Simulation summary

Task: estimate the DFT (PBEsol) result for the rhombohedral Sc3AlN4(11-20) surface (R-3m, #166) (6.2 Å film).
Answer: ionization potential 3.70 eV

Task: estimate the PET-MAD-S 1.6 (machine-learned potential) result for W2CSi (P-6m2) (remark: without LO-TO splitting).
Answer: ω_max(Γ) 620 cm^-1

Task: estimate the PET-OMat-S (machine-learned potential) result for the neutral point defect V(Ge) (site 2 of 6) in monoclinic Ge3Si2C (Cm, #8) (36-atom cell, from the pure elements).
Answer: energy of formation 1.08 eV

Task: estimate the PET-OMat-S (machine-learned potential) result for the point defect Ru(Co) in cubic Be2MnCo (Fm-3m, #225) (1 in 8).
Answer: substitution energy E_sub 0.25 eV

Q: What does DFT (PBEsol) give for the trigonal HfNbCN(11-20) surface (P3m1, #156) (6.2 Å film)?
A: The E_surf is 3.34 J m⁻².

When CsCl (Pm-3m) is measured, the ionisation energy is 7.71 eV (photoelectric threshold).
Task: estimate the revPBE result for the α-CsCl(110) surface (Pm-3m, #221) (14.4 Å film).
Answer: ionization potential 5.31 eV

Task: estimate the DFT (PBEsol) result for a neutral Mg vacancy in KNaMg2As2 (P4mm) (24-atom cell, from the pure elements).
Answer: energy of formation 3.06 eV

As measured, Pt (Fm-3m) has a mean surface energy of 2.49 J/m² (by extrapolating the liquid's surface tension to 0 K).
Task: estimate the MEAM (force field) result for the fcc Pt(111) surface (11.4 Å film).
Answer: E_surf 1.71 J m⁻²